Computed values

Crystal, Symmetry, Case, measured, Functional, Remark, Result
Cs3VO3(O2), Cm, -, -, DFT-r2SCAN, -, net magnetic moment μ 0.00 μB per atom
CsKSi2, I41/acd, "neutral K vacancy, K-rich regime", -, DFT-r2SCAN, -, E_form 1.41 eV
Ag2Al2TeS3, C2, -, -, DFT-r2SCAN, -, density ρ 4.39 g/cm^3; energy relative to competing phases 49 meV per atom; cohesive energy Ec 3.77 eV/atom
Sr16AuZr7O32, P-1, -, -, r2SCAN0, the magnetic order is undecided, largest local moment 0.42 Bohr magnetons; saturation magnetization 0.01 T
cubic lead difluoride, -, -, -, r2SCAN+rVV10, -, net magnetic moment μ 0.00 μB per atom
calcium ferrite-type CaAl2O4, -, "(101) surface plane, against: GaN", -, "HSE06, as a correction to r2SCAN", about 3.9 eV less on a face of like energy, ionization energy I from DFT-HSE06 8.55 eV; HSE06 electron affinity 1.79 eV
Fe2Cr3O12, Pbcn, -, -, r2SCAN+U+rVV10, -, net magnetic moment μ 0.00 μB per atom
CaCdBe(SO4)F4, Pmma, -, -, DFT-r2SCAN, -, net magnetic moment μ 0.00 μB per atom
Dy15Mg2I16Cl31, P1, -, -, DFT-HSE06, 4f levels left out, calculated band gap Eg 2.60 eV
BaYCuS3, Cmcm, -, -, DFT-r2SCAN, -, net magnetic moment μ 0.00 μB per atom
hcp elemental cadmium, P63/mmc, non-spin-polarized, "Cd (P63/mmc): cohesive energy = 27 kcal/mol (atomization energy); Cd (hcp, P63/mmc): density = 8650 kg/m³ (293 K)", r2SCAN+rVV10, -, density ρ 8.72 g/cm^3; cohesive energy Ec 1.33 eV/atom; electronic DOS g(EF) 0.224 per eV per atom
Ga6SnO10F2, Cm, -, -, rev-vdW-DF2, -, net magnetic moment μ 0.00 μB per atom
Al2W3N6, P6322, -, -, DFT-r2SCAN, -, net magnetic moment μ 0.00 μB per atom
NaNbS2, P63/mmc, -, -, DFT-r2SCAN, -, density ρ 4.20 g/cm^3; energy relative to competing phases 6 meV per atom; cohesive energy Ec 4.78 eV/atom
FeGeO3 (iron metagermanate), P1, -, -, r2SCAN+U, -, largest local moment 3.42 Bohr magnetons; saturation magnetization 0.00 T; E(lowest non-FM order) − E(FM) -5 meV per magnetic atom
Ga2S3 (digallium trisulfide), C222, -, Ga2S3 (Cc): formation enthalpy = -516.3 kJ/mol (298 K), DFT-r2SCAN, -, E_f -0.79 eV/atom
SrHf20S12, P2/m, -, -, DFT-r2SCAN, -, volume 20.3 Å^3/atom
PbS2 (lead disulfide), Pa-3, -, -, rev-vdW-DF2, -, volume 27.6 Å^3/atom
LuAuO2, P63/mmc, -, -, DD-r2SCANH with spin-orbit coupling, -, calculated band gap Eg 3.79 eV
CuVS3, Pnma, temperature: 300, -, "Boltzmann equation in PET-MAD, on a structure that the potential relaxed and DFT didn't", -, "off-diagonal share of the lattice thermal conductivity at 300 K in an MLIP-based BTE calculation 5.93 %; Γ_4ph/Γ_total of heat-carrying modes (300 K, BTE, ML potential) 10.0 %; thermal-conductivity-weighted median phonon mean free path at 300 K from the BTE with a machine-learning interatomic potential 21.5 nm; MLIP lattice thermal conductivity in the a direction at 300 K from the phonon BTE 1.76 W/mK; κ_lat along the b axis at 300 K from the phonon Boltzmann equation with a machine-learned potential 4.66 W/mK; lattice thermal conductivity along the c axis at 300 K (BTE, MLIP) 1.59 W/mK"
NaRhSi2O6, C2/c, -, -, TASK, -, calculated TASK lowest direct band gap minus fundamental band gap 0.00 eV
wurtzite-derived Mg2SbN3, -, (001) surface plane, -, r2SCAN+rVV10, may be polar, surface energy 1.84 J m⁻²
Zr3Mo2Si3C, P63/mcm, (21-30) surface, -, DFT-r2SCAN, -, electron work function 4.47 eV
YRh2As, Pnma, -, -, r2SCAN+rVV10, -, volume 17.1 Å^3/atom
PbLa3Sb4Se4S8, P1, -, -, r2SCAN+rVV10, -, net magnetic moment μ 0.00 μB per atom
MnFeNi4Rh2, P4/mmm, "neutral Fe vacancy, Fe-rich regime", -, DFT-r2SCAN, -, E_form 2.55 eV
D019 Fe3Ga, -, -, Fe3Ga (Pm-3m): volume = 12.45 Å³/atom (diffraction), DFT-r2SCAN, -, volume 12.2 Å^3/atom
NbVO5, P4/n, -, -, r2SCAN+rVV10, -, G-modulus 51 GPa; elastic modulus 114 GPa
ScGeSe3, R-3, "neutral Se vacancy, Se-rich regime", -, r2SCAN+rVV10, -, E_form 2.23 eV
Cs2NiO2, I4/mmm, -, -, r2SCAN+rVV10, -, E_f -1.34 eV/atom
Li2Fe3Ni18B6, R-3m, -, -, DFT-r2SCAN, -, largest local moment 3.11 Bohr magnetons; saturation magnetization 0.52 T; absolute spin polarisation at the Fermi level 23 %; E(lowest non-FM order) − E(FM) 32 meV per magnetic atom
Pm8Al3N6, P2/m, -, -, DFT-r2SCAN, -, bulk elastic modulus 112 GPa